DFT results

Compound  Space group  System  expt.  Method  Remark  Maximum local spin moment [Bohr magnetons]
4H-Ba0.5Sr0.5MnO3  -  -  -  r2SCANh  not the ground state  2.924
K8 N1 O23 Sb4 Ta4  P4mm  -  -  r2SCAN meta-GGA  -  0.576
Cr1 Na1 Se2  R-3m  (11-20) face, d_slab = 7.4 Å  -  DFT (PBEsol)  -  2.832
beta-Si3N4  P63/m  neutral Si vacancy, 28-atom cell  -  DFT (PBE)  doubtful  0.647
Cr1 Pt3 Se8  -  sheet  -  DFT (PBE)  not the ground state  2.565
Co3 S2 Sn2  R-3m  -  ordered moment = 0.3 μB (rhombohedral shandite, for Co, earlier transport measurements as cited)  DFT (PBE)  -  0.354
B2 potassium chloride  -  sulfur substitutional on chlorine, 1-in-16 replacement  -  DFT-LDA  doubtful: differences from other cells or methods may come from unequal k-meshes, smearings or other settings  0.855
quartz-type germanium dioxide  -  neutral missing germanium atom, supercell of 27 atoms  -  DFT (PBEsol)  doubtful  0.618
Cu1 Li1 O4 P1  P-1  -  -  DFT (PBE)  -  0.615
Cr1 Ge1 Te3  R-3  sheet, 2-layer stack  -  r2SCAN meta-GGA  -  3.298
cubic potassium hexafluorochromate(IV)  Fm-3m  -  -  PBE+U  -  2.054
ZrTi3Cr2N6  P2/m  -  -  HSE06 hybrid DFT  doubtful  2.562
Ge4 Nb1 O16 Ti2 Zr1  I222  -  -  HSE06 hybrid DFT  -  0.219
KI  Pm-3m  Te substituting for I, 1 in 16  -  DFT (PBEsol)  doubtful  0.546
barium disulfide  C2/c  arsenic substitutional on sulfur, 6.25% As-doped  -  DFT (PBEsol)  -  0.575
F2 Fe2 O8 S1 Te1  C2  -  -  r2SCAN meta-GGA  -  3.922
O4 V1 W1  P-6m2  -  -  HSEsol  -  0.836
O6 Ru1 Sn1 Sr2  I4/m  -  -  r2SCAN meta-GGA  -  1.512
ordered MoS0.25Se1.75  P3m1  neutral missing molybdenum atom (site 1 of 4), supercell of 36 atoms  -  DFT-LDA  -  0.000
Al1 F10 Fe1 Ga1 Mn1  Cm  -  -  HSE06 hybrid DFT  -  4.176
Eu1 Pb1 Te2  R-3m  -  -  HSE06 hybrid DFT  -  6.729
ZrSi5N8  I-4  V substituting for Si (site 1 of 2), 1 in 10  -  DFT (PBE)  -  0.870
nickel orthotellurate  R3  -  ordered moment = 2.03 μB (for Ni, neutron powder diffraction)  DFT (PBEsol)  -  1.460
Mo1 O6 V3  R3  -  -  WC  doubtful  1.366
europium monoxide  -  (110) film, thickness of about 9 Å, with substitution of the outermost Eu by Y  -  r2SCAN meta-GGA  -  6.714
CrSiTe3  R-3  -  ordered moment = 2.86 μB (layered rhombohedral, single crystal, for Cr, 2 K, dc magnetization)  PBE+D3(BJ)  -  3.016
Cd3MnTe4  Pmm2  -  -  DFT-LDA  -  4.625
Mn2V2O7  C2/m  -  Mn2V2O7 (alpha, triclinic, P-1): ordered moment = 5.19 μB (single crystal, for Mn, 4 K, single-crystal neutron diffraction refinement)  AM05  -  4.211
olivine lithium manganese arsenate  -  -  -  HSE06 hybrid DFT  not the ground state  4.614
Li2 Mn1 N2  P-3m1  -  -  r2SCAN meta-GGA  -  2.679
W3MoS4Te4  P3m1  neutral S-on-W antisite (site 2 of 3), 36-atom cell  -  DFT-LDA  -  0.000
B2 MnPd  -  (110) face, d_slab = 8.7 Å  -  DFT (PBEsol)  not the ground state; doubtful: differences from other cells or methods may come from unequal k-meshes, smearings or other settings  4.001